Simulation summary

Formula; Symmetry; Case; Theory; Remark; Result; observed
AlH3; R-3c; +0.75% biaxial strain in the (0001) plane; PBEsol; -; "S-wave velocity of the polycrystalline material 5.470 km s⁻¹; Debye temperature from elastic constants 881.4 K"; -
ordered Zr0.5Ti0.5C; P4/mmm, No. 123; 1/1 superlattice; PBEsol; -; "density 5.931 g cm⁻³; mean NN distance 2.245 angstrom; unit cell dimension a 3.189 angstrom; lattice parameter c 4.490 angstrom; mean interatomic distance between zirconium and its 6 nearest neighbouring atoms 2.252 angstrom; mean interatomic distance between titanium and its 6 nearest neighbouring atoms 2.252 angstrom"; -
cubic antiperovskite K3BrO; -; using the K3AuO cell parameters; PBEsol; -; "mean NN distance 2.818 angstrom; Br-site bond length averaged over the 12 nearest neighbours 3.681 angstrom"; -
beta-Li3Sb; -; +1.6% [110] uniaxial strain; PBE; -; "energy difference ΔE with respect to the unstrained lattice 0.786 meV atom⁻¹; uniaxial stress (tension positive) 0.889 GPa"; -
CuAu-ordered Ga0.5Al0.5As; -; -1.2% [001] uniaxial strain; PBEsol; -; incompressibility 72 GPa; -
β-Sn; I41/amd; at 1.5 GPa; PBEsol; -; wavenumber of the lowest-lying optical phonon at the Brillouin zone centre (negative if imaginary) 44.82 cm^-1; -
Zr2N2S; P-3m1; +2% biaxial strain in the (0001) plane; PBEsol; -; "unit cell dimension a 3.665 angstrom; lattice parameter c 6.272 angstrom; density 5.520 g cm⁻³; mean NN distance 2.270 angstrom; shortest N nearest-neighbour distance 2.133 angstrom; maximum distance from N to its first-shell neighbors 2.158 angstrom"; unstrained Zr2N2S (P-3m1): a = 3.605, c = 6.421 Å (powder, diffraction)
BN; Fmm2; -0.5% biaxial strain in the (010) plane; rev-vdW-DF2; -; theoretical electronic band gap 3.40 eV; unstrained BN (hexagonal, P63/mmc): band gap 6.4 eV (approximate)
ordered CdSe0.5S0.5; P-4m2, No. 115; -; PBE; -; mean atomic volume 27.9 Å3/atom; -
NiCuSn2; P-3m1; on the lattice of AuCuSn2; revPBE; -; theoretical electronic band gap 0.00 eV; -
Al2 Cu1 Ir1; P-6m2, No. 187; -; LDA; doubtful; Fermi velocity averaged over the Fermi surface 4.841 10⁵ m/s; -
As2 B1 Ga1; R3m, No. 160; (0001)-plane biaxial strain: -2.25%; PBEsol; -; incompressibility 105 GPa; -